DFT results

| crystal | symmetry | system | lab value | theory | remark | calculated direct gap Eg,dir [eV] |
|---|---|---|---|---|---|---|
| Al2PAs | P3m1 | +3.6% shear, axes [0001] and [1-100] | - | r²SCAN | - | 2.364 |
| K3Sb | P63/mmc | - | band gap = 1.1 eV (hexagonal, n-type photocathode) | HSE06 | - | 0.995 |
| SnSiO4 | Cmmm | biaxial ε∥ = -1.5%, (001) plane | - | LDA | - | 1.959 |
| Cd2Sn2S3Se | Cm | - | - | PBEsol | doubtful: the gap is so narrow that the bands may be crossed or inverted | 0.544 |
| Li3PS2Se2 | Fmm2 | uniaxially strained by -3% along [001] | - | PBEsol | - | 1.652 |
| Al4HfGeSi2O14 | Cm | - | - | PBEsol | - | 3.903 |
| InGaP2 | P-4m2 | - | InGaP2 (alloy, F-43m): band gap = 1.9 eV (295 K) | GW (G0W0@PBE) | - | 1.377 |
| Tl2Ga2SeTe3 | Fmm2 | uniaxially strained by -0.75% along [100] | - | HSE06@PBE | - | 0.596 |
| KLaPdO3 | C2/m | biaxial ε∥ = +0.8%, (010) plane | - | PBE | - | 0.871 |
| BaGeZr2O6 | Pmm2 | - | - | HSE06@PBE | - | 4.736 |
| InGa2Al3P6 | P31m | - | - | PBE+D3 | - | 1.651 |
| SnAsF | F-43m | - | - | r2SCANh | doubtful: the run may have ended in a false, metastable or unconverged electronic or spin state | 0.253 |